DFT results

Compound & Symmetry & Case & measured & Functional & Remark & Result \\
\hline
MnP-type PdSn & - & - & volume 18.74 Å³/atom (diffraction) & GGA-PBE & - & volume 20 Å³/atom \\
rhombohedral Sb$_{2}$Se$_{2}$Te & #160 & free-standing 2D crystal, 3-layer slab & - & PBE+D3(BJ) & - & mean distance to the nearest neighbour 2.910 Å; height between the outermost atoms 26.13 Å; mean spacing of the layers 9.589 Å \\
Ag4CuAl5 & P-6m2 & - & - & PBE+D3(BJ) & - & density of states within about 0.4 eV of the Fermi level 0.263 states/eV per atom \\
Li2PdIn & F-43m & (110) surface, 4.5 Å film & - & LDA & - & work function 3.6 eV \\
(11-20) trigonal AlBN$_{2}$ surface & #156 & film 7.1 angstroms in thickness & - & HSE & - & ionization energy 5.7 eV \\
(11-20) rhombohedral ordered AlAs$_{0.5}$Sb$_{0.5}$ surface & #160 & film 4.2 angstroms in thickness & - & GGA-PBE & - & computed band gap 1.7 eV \\
monoclinic Al$_{3}$Ga$_{3}$Ni$_{2}$Pt$_{2}$ & #6 & - & - & r²SCAN & doubtful: it includes the strain energy of another functional's geometry & energy of formation -0.7 eV/atom \\
rhombohedral Br$_{2}$GeLa$_{2}$ & #166 & free-standing 2D crystal, 3-layer slab & - & r2SCAN+D3(BJ) & - & mean distance to the nearest neighbour 3.075 Å; height between the outermost atoms 26.83 Å; mean spacing of the layers 9.939 Å \\
MgCu & P4mm & neutral Mg-on-Cu antisite (13-fold site), 24-atom cell & - & GGA-PBE & - & density of states within about 0.4 eV of the Fermi level 0.284 states/eV per atom \\
cubic CoGe & #221 & - & - & PET-OMat-S (machine-learned potential) & - & energy of formation 0.0 eV/atom \\
monoclinic Co$_{4}$Fe$_{3}$MnP$_{4}$ & #6 & - & - & GGA-PBE & - & net moment 0.7 μB/atom \\
BaSeS3 & P21/m & (001) surface, 6.8 Å film & - & r2SCAN+D3(BJ) & - & ionization energy 5.2 eV \\
(11-20) rhombohedral AlAsGaSb surface & #160 & film 6.3 angstroms in thickness & - & GGA-PBEsol & - & mean distance to the nearest neighbour 2.508 Å; distance between the film's outermost nuclei 4.919 Å; shortest distance between two atoms 2.436 Å \\
AlNZr$_{2}$ MAX phase & - & - & - & optB88-vdW & - & density of states within about 0.4 eV of the Fermi level 0.384 states/eV per atom \\
SnSe2 & - & sheet & - & LDA & - & ionization energy 6.2 eV \\
(10-10) MgZn2-type BaMg$_{2}$ surface & - & film 16.8 angstroms in thickness & - & r²SCAN & - & density of states within about 0.2 eV of the Fermi level 0.819 states/eV per atom \\
monoclinic PtS$_{4}$Sn & #12 & free-standing 2D crystal, number of layers: 1 & - & GGA-PBE & - & electron affinity 4.6 eV \\
Bi$_{2}$Te$_{3}$ & - & free-standing 2D crystal & - & GGA-PBEsol & - & computed widest gap near the Fermi level 0.946 eV; computed gap between filled and empty levels 0.946 eV \\
K6CSe & C2/m & - & - & RPBE & doubtful: it relaxed to a cell whose proportions differ from the given one's by over 8% & volume 45 Å³/atom \\
monoclinic Cl$_{4}$Zr & #13 & - & formation enthalpy -980.5 kJ/mol (single crystal, 298 K) & LDA & doubtful: it includes the strain energy of another functional's geometry & energy of formation -2.0 eV/atom \\
orthorhombic Ir$_{2}$NbO$_{8}$V & #47 & substitutional N on the O site ($\mathrm{N_{O}}$) (next to 1 Ir and 2 Nb), substitution level 1/16 & - & AM05 & - & density of states within about 0.4 eV of the Fermi level 0.520 states/eV per atom; net spin moment of the cell 0.000 μB; largest spin moment on one atom 0.001 μB \\
(010) Sr2PbO4-type Cd$_{2}$O$_{4}$Sn surface & - & film 9.9 angstroms in thickness & - & GGA-PBE & - & electron affinity 5.2 eV \\
PtAu4 & R-3m & Pb substituting for Pt, 1 in 7 & - & GGA-PBEsol & - & density of states within about 0.4 eV of the Fermi level 0.360 states/eV per atom \\
Sc2InN3 & P-3m1 & Zn substituting for In, under +3% of biaxial strain in the (0001) plane ({111} on the underlying cubic axes), 1 in 4 & - & LDA & - & substitution energy 1.2 eV \\
(100) rutile GeO$_{2}$ surface & #136 & film 4.4 angstroms in thickness & bulk GeO2 (rutile, P42/mnm): band gap 4.68 eV (10 K, optical absorption) & r²SCAN & - & computed band gap 3.2 eV \\
monoclinic ordered Ge$_{1.5}$Si$_{1.5}$N$_{4}$ & #5 & substitutional Al on the Si site (AlSi) (site 1 of 2), substitution level 1/6 & - & LDA & - & net spin moment of the cell 1 μB; largest spin moment on one atom 0.102 μB \\
rock-salt GeC & Fm-3m & (001) surface, 19.5 Å film & - & WC & doubtful: it includes the strain energy of another functional's geometry & surface energy 0.9 J/m2 \\
(100) tetragonal FeNi$_{3}$ surface & #139 & film 5.2 angstroms in thickness & - & MACE-MPA-0 (machine-learned potential) & - & surface energy 2.4 J/m2 \\
tetragonal PbSn$_{2}$Sr & #123 & - & - & SCAN & doubtful: it includes the strain energy of another functional's geometry & energy of formation -0.4 eV/atom \\
NbSiC2 & P-4m2 & - & - & PET-OMat-S (machine-learned potential) & - & volume 12 Å³/atom \\
(100) rutile-type CrO$_{2}$ surface & - & film 11.1 angstroms in thickness & - & vdW-DF-cx & - & net moment 0.7 μB/atom \\
(010) orthorhombic CaCdO$_{8}$S$_{2}$ surface & #38 & film 3.5 angstroms in thickness & - & revPBE+D3 & - & ionization energy 6.9 eV \\